Calculated properties

revPBE gives H2TaNbO6 (space group No. 146) a theoretical electronic band gap of 2.26 eV.
GGA-PBEsol gives YInAlGaO6 (space group No. 146) (+1% biaxial strain in the (0001) plane, other dimensions held) a theoretical electronic band gap of 2.68 eV.
AM05 predicts that Sr2RuSnO6 (space group No. 123) (at 5 GPa) has a theoretical electronic band gap of 0.00 eV.
LDA+SOC gives Ga4PAs3 (space group Amm2) (on the lattice of Al4PAs3) a theoretical electronic band gap of 0.44 eV. In the lab, Ga4PAs3 (alloy, F-43m) shows a band gap of 1.72 eV (film, photoluminescence).
PBE0@PBE predicts that Janus SnSSe (at 0.5 GPa) has a theoretical electronic band gap of 2.05 eV. As measured, SnSSe (alloy, P-3m1) has a band gap of 1.59 eV (nanostructure, diffuse reflectance).
GGA-PBEsol predicts that LaPb2TaO6 (space group No. 12) has a theoretical electronic band gap of 1.81 eV.
GGA-PBE predicts that VAl2Ge (space group No. 123) has a theoretical electronic band gap of 0.00 eV.
r²SCAN predicts that MgZnO2 (space group P3m1) has a theoretical electronic band gap of 2.31 eV. As measured, Mg0.5Zn0.5O (alloy) has a band gap of 4.5 eV (film, metastable solid solution).
optB86b-vdW gives Li2TaNbS6 (space group R3) (-2% biaxial strain in the (0001) plane) a theoretical electronic band gap of 0.77 eV.
GGA-PBEsol predicts that Cd3Zn3SSe5 (space group No. 156) has a theoretical electronic band gap of 0.52 eV.
GGA-PBE gives BaSrHf2O6 (space group P4/mmm) a theoretical electronic band gap of 3.75 eV.
HSE06@PBE gives In3GaSe3S (space group P3m1) (-1.2% biaxial strain in the (0001) plane) a theoretical electronic band gap of 1.30 eV.
GW (G0W0@PBE) predicts that sphalerite ZnSe (+2% biaxial strain in the (111) plane) has a theoretical electronic band gap of 1.84 eV. In experiments on unstrained ZnSe (F-43m), the band gap is 2.58 eV (298 K).
GGA-PBEsol gives BaCdAsF (space group No. 129) a theoretical electronic band gap of 0.90 eV.
HSE06+D3(BJ) gives CdZnSeTe (space group P3m1) (-4.5% uniaxial strain along [1-100], other dimensions held) a theoretical electronic band gap of 1.51 eV.
GGA-PBEsol predicts that WNbGe2Si2 (space group No. 38) has a theoretical electronic band gap of 0.00 eV.